Computed values

We ran DFT (PBEsol) on In3BN3P (Cm) and found that its N(E) within ~0.2 eV of EF is 0.127 states/eV per atom.

When Pb₄Hf₃O₁₀ (#139) (keeping the Ba₄Hf₃O₁₀ lattice) is calculated with DFT (PBEsol), the computed band gap is 2.08 eV.

When Nb₁₀Pb₇ (#162) is calculated with DFT (PBEsol), the bulk modulus K is 116 GPa.

We ran mBJ on CdMg₇S₆Se₂ (#156) and found that its computed Eg (direct) is 3.665 eV.

When Mn₃B (#62) is calculated with SCAN, the N(E) within ~0.4 eV of EF is 0.546 states/eV per atom, the near-EF spin polarization is -29.65 % and the maximum local spin moment is 3.387 μ_B.

We ran MS-B86bl on ScSiSe₃ (#36) (keeping the ScGeSe₃ lattice) and found that its computed band gap is 0.00 eV.

When Fe₆InGa₃Al₂ (#8) is calculated with SevenNet-l3i5 (machine-learned potential) (remark: doubtful: it relaxed to a cell whose proportions differ from the given one's by over 8%), the formation energy per atom is -0.11 eV per atom.

When MnFe₃Al₄ (#123) is calculated with optPBE-vdW, the N(E) within ~0.2 eV of EF is 0.995 states/eV per atom, the near-EF spin polarization is -64.67 % and the maximum local spin moment is 2.224 μ_B.

We ran HSE06 hybrid DFT on ZnSiCl₆ (#148) (keeping the CdSiCl₆ lattice) and found that its computed band gap is 3.28 eV.

When Na₄Al₃Ge (#25) is calculated with DFT (PBEsol), the formation energy per atom is 0.11 eV per atom.

When Cu₂HgGeS₃Se (#8) is calculated with PET-OMAD-S (machine-learned potential), the bulk modulus K is 72 GPa.

We ran DFT (PBEsol) on Y₆Cu₆InGe₂ (#12) (at 15 GPa) and found that its atomic volume is 17.0 Å³ per atom.

When LaAu₂SbAs (#129) is calculated with DFT (PBEsol), the wavenumber of the lowest-lying optical phonon at the Brillouin zone centre (negative if imaginary) is -55.03 1/cm.

When anti-CdCl2-type caesium oxide (+1.5% (0001) biaxial strain) is calculated with DFT (PBEsol), the atomic volume is 34.4 Å³ per atom. In experiments on unstrained Cs2O (R-3m), the volume is 33.10 Å³/atom (diffraction).

We ran DFT (PBEsol) on RbKMg2BiSb (Aem2) and found that its atomic volume is 33.3 Å³ per atom.

When Ag₃CuIn₂ (#38) is calculated with DFT (PBEsol), the formation energy per atom is -0.02 eV per atom.

When γ-zirconium monohydride (+1.6% (001) biaxial strain) is calculated with rSCAN, the N(E) within ~0.2 eV of EF is 0.459 states/eV per atom, the E(ε) − E(0) is 3.475 meV/atom and the mean in-plane stress (negative in compression) is 2.718 GPa.

We ran DFT (PBEsol) on Pt₅Ni₃ (#65) (FM) and found that its N(E) within ~0.4 eV of EF is 1.513 states/eV per atom, its near-EF spin polarization is -28.87 % and its maximum local spin moment is 0.645 μ_B.

When Pb₂STe (#10) is calculated with HSE06 hybrid DFT, the computed band gap is 0.45 eV.

We ran r2SCAN meta-GGA on RuNiCu5Al (Pmm2) (at 2 GPa) and found that its atomic volume is 11.8 Å³ per atom.

We ran PET-OMat-S (machine-learned potential) on Co3Ga2Zn2 (R-3m) and found that its Hill-averaged shear modulus GH is 55.51 GPa, its Young's modulus E in the Hill approximation is 146.0 GPa, its C11 is 226.3 GPa, its C12 is 102.0 GPa, its C13 is 72.25 GPa and its C33 is 240.9 GPa.

When TiMo₂Ge₂ (#127) is calculated with r2SCAN meta-GGA, the N(E) within ~0.2 eV of EF is 0.703 states/eV per atom.

When TaNb₃N₄ (#15) is calculated with PET-OMat-S (machine-learned potential), the bulk modulus K is 330 GPa.

We ran r2SCAN meta-GGA on Na₂CuSbS₄ (#38) (+1.5% (001) biaxial strain) and found that its mean in-plane stress (negative in compression) is 0.536 GPa.

When Mg₂MnTeO₆ (#1) (parallel spins) is calculated with DFT (PBEsol), the atomic volume is 11.0 Å³ per atom.

We ran PET-MAD-S 1.6 (machine-learned potential) on Hf₃Sn (#223) and found that its bulk modulus K is 103 GPa.

We ran HISS on TaNb₂MoCo₈ (#156) (at 2.5 GPa) (remark: doubtful: the cell isn't fully relaxed) and found that its atomic volume is 13.2 Å³ per atom.

We ran DFT (PBEsol) on MnFe₃PtCo (#25) (remark: doubtful) and found that its theoretical density is 11.39 g/cm3, its ⟨dNN⟩ is 2.437 Å, its a is 2.567 Å, its unit cell dimension b is 3.530 Å, its lattice parameter c is 7.666 Å and its mean bond length between the Co site and its 12 nearest neighbours is 2.507 Å.

When Be₈CoIrAl₂ (#115) ([100] axis strained uniaxially by +0.5%) is calculated with r2SCAN meta-GGA, the computed band gap is 0.46 eV.

We ran r2SCAN+D3(BJ) on C₈H₁₆N₂O₈S₂ (#2) (at 4.5 GPa) (remark: doubtful) and found that its harmonic average of the effective mass of holes over crystal directions is 5.839 m0.

We ran DFT-LDA on TlVS₂O₈ (#12) and found that its net magnetization is 0.17 μ_B/atom.

We ran HSE06+D3 on fcc Ar (Fm-3m) (+1.6% biaxial strain in the (111) plane) and found that its computed Eg (direct) is 10.16 eV, its E(ε) − E(0) is -0.424 meV/atom and its mean in-plane stress (negative in compression) is 0.068 GPa. Experimentally, unstrained Ar (solid, Fm-3m) has a band gap of 14.3 eV (solid, not at room temperature).